Computed values

With r²SCAN+rVV10, we obtain for Cs2RbPuCl6 (P21/c) an electron DOS mass mde of 19 m_e, an effective DOS Nc (T = 300 K) of 2.1e+21 cm⁻³, a separation between the lowest conduction band and the next one of the same spin of 0.00 eV, an energy separation to the opposite-spin conduction band minimum of 1.64 eV, a density of states effective mass of holes of 22 m_e and a hole effective density of states (Nv) at room temperature of 2.6e+21 cm⁻³.
With DFT (r2SCAN), we obtain for Nb₃Se₄ (C2/m, No. 12) an average volume per atom of 20.5 Å³/atom. In the lab, Nb3Se4 (P63/m) shows a volume of 21.48 Å³/atom (diffraction).